Simulation summary

crystal; space group; system; experimental value; theory; remark; result
V2Rh2GaAl; P-6m2, no. 187; -; -; optPBE-vdW; -; formation energy -0.51 eV/atom
hydrogen chloride (HCl); Pnma, no. 62; under 3 GPa pressure; HCl (Cmc21) at ambient pressure: volume = 19.77 Å³/atom (diffraction); r²SCAN+D3(BJ); -; volume 14.7 Å³/atom
As4TeO7; P-1, no. 2; -; -; HSE06+D3(BJ); -; theoretical smallest direct gap 2.547 eV
Fe2As2N3Br3; P1, no. 1; -; -; HSE06 hybrid DFT; -; net magnetic moment 0.00 μB/atom
Zr27O49; P3m1; -; -; HSE06 hybrid DFT; -; theoretical smallest direct gap 0.666 eV
Ta7Au6; R-3m; -; -; DFT (PBEsol); -; density of states within about 0.4 eV of the Fermi level 0.806 states/eV per atom
Pd4CuIn5; P3m1, no. 156; -; -; PET-OMat-S (machine-learned potential); -; formation energy -0.26 eV/atom
ordered Ge2.5Si1.5C3; Cm, no. 8; under biaxial strain of +2% in the (001) plane; -; SCAN+rVV10; -; density of states within about 0.4 eV of the Fermi level 0.069 states/eV per atom
BaZn2Si2O7; Cmcm, no. 63; under +4.5% shear between [100] and [001]; -; SCAN0; -; "onset of strong absorption (10 per μm) 7.689 eV; reflectance at 589 nm 5.473 %; refractive index at 589 nm 1.611; extinction coefficient at 589 nm 0.000; refractive index at 193 nm 1.784; extinction coefficient at 193 nm 0.001"
MgCa2ZnO4; Pmm2, no. 25; -; -; r²SCAN+D3(BJ); -; "density 3.501 g/cm³; mean distance to the nearest neighbour 2.164 Å; lattice constant a 3.770 Å; lattice constant b 4.530 Å; lattice constant c 6.494 Å; mean distance from the Ca site to its 5 nearest neighbours 2.208 Å"
VNi; Pm-3m, no. 221; -; -; HSE06 hybrid DFT; -; net magnetic moment 1.50 μB/atom
PbHfS3; R3c, no. 161; (0001) in-plane biaxial strain of -2.4%, no out-of-plane cell relaxation; -; DFT-LDA; -; hole mass (harmonic mean over directions) 0.551 m_e
Ta3Ru3Pd2; Pmmm, no. 47; under biaxial strain of -1.5% in the (100) plane; -; r2SCAN meta-GGA; -; "lattice constant a 3.925 Å; lattice constant b 3.893 Å; lattice constant c 7.924 Å; density 14.52 g/cm³; mean distance to the nearest neighbour 2.703 Å; shortest distance from Ta to its first shell of neighbours 2.648 Å"
CsBiSSe; R3m; +1.6% biaxial strain in the (0001) plane; -; DD-r²SCANH; -; theoretical smallest direct gap 2.401 eV
tetragonal copper cadmium germanium selenide; -; uniaxial [110] strain of -1.2%; -; r2SCAN meta-GGA; -; mean transverse strain 0.398 %
YAuPb; P6_3/mmc, no. 194; -; YAuPb (F-43m): volume = 25.39 Å³/atom (diffraction); DFT (PBEsol); -; volume 23.5 Å³/atom
YAgAl; C2/m, no. 12; -; -; DFT (PBEsol); -; formation energy -0.45 eV/atom
CsRbBr2F4; R-3m, no. 166; -; -; PET-MAD-S 1.6 (machine-learned potential); -; "elastic constant C44 11.87 GPa; Poisson's ratio (Hill average) 0.331; longitudinal speed of sound in a polycrystal 2.605 km/s; transverse speed of sound in a polycrystal 1.310 km/s; elastic Debye temperature 155.3 K"
GaAl2PAs2; Imm2, no. 44; under biaxial strain of -3% in the (100) plane; -; DFT (PBEsol); -; "energy relative to the unstrained cell 20.26 meV/atom; mean in-plane stress, positive in tension -4.939 GPa"
AgPd2Zn; Fm-3m, no. 225; -; -; r2SCAN meta-GGA; -; volume 15.1 Å³/atom
LuFeNO; P4/mmm, no. 123; magnetic ordering: 90° spiral; -; HSE06 hybrid DFT; doubtful: the cells may be in different spin or electronic states, so their differences needn't come from the stated change; energy relative to the parallel start 169.0 meV per Fe atom
ordered Hf3Sn0.5Si0.5; Pm-3, no. 200; -; -; PET-OMAD-S (machine-learned potential); -; volume 20.0 Å³/atom
ordered HgSe0.8Te0.2; Immm, no. 71; -; -; r2SCAN meta-GGA; -; formation energy -0.09 eV/atom
CoCuO4; Cmmm, no. 65; with the lattice vectors of IrCuO4; -; PBEsol+SOC; -; net magnetic moment 0.41 μB/atom